SrCu2O2 (I41/amd, #141) was studied in HSE06 hybrid DFT, where its computed E_g^dir equals 3.19 eV and its computed band gap in the presence of spin-orbit coupling equals 3.14 eV. When SrCu2O2 (I41/amd) is measured, the band gap is 3.3 eV (298 K) and the band gap is 3.3 eV.

Within HSE06 hybrid DFT, CdGaPS (R3m, #160) is found to have a computed E_g^dir of 2.13 eV and a computed band gap in the presence of spin-orbit coupling of 2.10 eV.

Within HSE06 hybrid DFT, Sc4C3 (I-43d, #220) is found to have a computed E_g^dir of 1.01 eV.

Within HSE06 hybrid DFT, Cs4CrSe4 (P42/nmc) is found to have a computed E_g^dir of 2.03 eV.

(NO)(BrF4) (I4cm, #108) was studied in HSE06 hybrid DFT, where its computed E_g^dir equals 3.33 eV.

Within HSE06 hybrid DFT, Sr3Al2P4 (C2/c, #15) is found to have a computed E_g^dir of 1.97 eV.

CsBaBr3 (R3c, #161) was studied in HSE06 hybrid DFT, where its computed E_g^dir equals 5.64 eV and its computed band gap in the presence of spin-orbit coupling equals 5.50 eV.

Within r2SCAN+U, MnAs2O6 (P-31m, #162) is found to have a computed E_g^dir of 2.77 eV.